We ran LDA on Pd3Co(100) (space group I4/mmm) (5.7 Å slab) and found that its D(E) averaged from about 0.2 eV below to about 0.2 eV above EF is 1.561 states/eV per atom, its spin polarisation near the Fermi level is -61.48 % and its largest local spin magnetic moment μ_spin is 2.079 μ_B. We ran r2SCAN on Cu3NiCo2 (space group P3m1) and found that its bulk elastic modulus is 183 GPa. When a free-standing 2D crystal of NiFeTe (space group P-3m1) (number of layers: 2) is calculated with r²SCAN+rVV10 (remark: doubtful: differences from other cells or methods may come from unequal k-meshes, smearings or other settings), the magnetic moment is 1.11 μB/atom. We ran AM05 on the neutral In vacancy (site 3 of 3) in GaIn5Sb6 (space group P2) (24-atom cell, μi = μi(pure element)) (remark: doubtful: it includes the strain energy of another functional's geometry) and found that its defect formation enthalpy ΔHf is 2.44 eV. When Sn replacing Bi in BiCuSr (space group P-6m2) (1 out of 8) is calculated with SG4 (remark: doubtful), the D(E) averaged from about 0.4 eV below to about 0.4 eV above EF is 0.334 states/eV per atom. We ran HSE06 on Ga2CuLaMg(100) (space group I-4m2) (4.3 Å slab) (remark: doubtful: it includes the strain energy of another functional's geometry) and found that its E_surf is 1.10 J/m^2. When the neutral S vacancy (next to 3 Cd and 1 Zn) in ZnCd3S3Se (space group Amm2) (32-atom cell, μi = μi(pure element)) is calculated with PET-OMAD-S+D3(BJ) (machine-learned potential), the defect formation enthalpy ΔHf is 2.27 eV. When wolframite-type WNiO4 is calculated with optPBE-vdW (remark: not the ground state), the largest local spin magnetic moment μ_spin is 1.548 μ_B. Experimentally, it has an ordered moment of 2.25 μB (single crystal, for Ni, single-crystal neutron diffraction). We ran HISS on the neutral Ag vacancy (site 1 of 2) in Zn3Ag4 (space group I4/mmm) (35-atom host supercell) (remark: doubtful) and found that its D(E) averaged from about 0.4 eV below to about 0.4 eV above EF is 0.244 states/eV per atom. When Cu4PtCo(10-10) (space group P-3m1) (4.5 Å slab) is calculated with HSE12s, the D(E) averaged from about 0.2 eV below to about 0.2 eV above EF is 0.308 states/eV per atom, the spin polarisation near the Fermi level is 2.67 % and the largest local spin magnetic moment μ_spin is 2.040 μ_B. We ran vdW-DF3-opt2 on Sb substituting for Mo (site 3 of 3) in TiMo3S5Se3 (space group Cm) (1 in 6) (remark: doubtful: it includes the strain energy of another functional's geometry) and found that its substitution energy E_sub is 3.89 eV. We ran PBEsol on a neutral V interstitial in Hf3Zr3VBi2 (space group P31m) (27-atom cell) (remark: doubtful: the average over energy may be far from the value at the Fermi level itself, and can even change the other way) and found that its D(E) averaged from about 0.4 eV below to about 0.4 eV above EF is 0.864 states/eV per atom. When HfSe(100) (space group I41md) (10.6 Å slab) is calculated with r2SCAN, the mean NN distance is 2.665 angstrom, the vertical distance between the film's topmost and bottommost nuclei is 9.297 angstrom and the shortest interatomic distance is 2.553 angstrom. We ran HSE12s+SOC on a (11-20)-cut slab of ZnTaTiC (slab thickness of about 9 Å, indexed in the ordered cell, Ti atoms nearest the surface replaced with Hf) and found that its computed band-gap energy is 0.00 eV. When Hg replacing Li (7-fold site) in CeLi3Sb2 (space group P-3m1) (1 out of 27) is calculated with HSE06 (remark: doubtful: the run may have ended in a false, metastable or unconverged electronic or spin state), the net magnetic moment of the simulation cell (spin only) is 8 μ_B and the largest local spin magnetic moment μ_spin is 1.029 μ_B. We ran LDA on KCsO(001) (space group C2/m) (20.3 Å slab) and found that its computed Eg (direct) is 0.453 eV.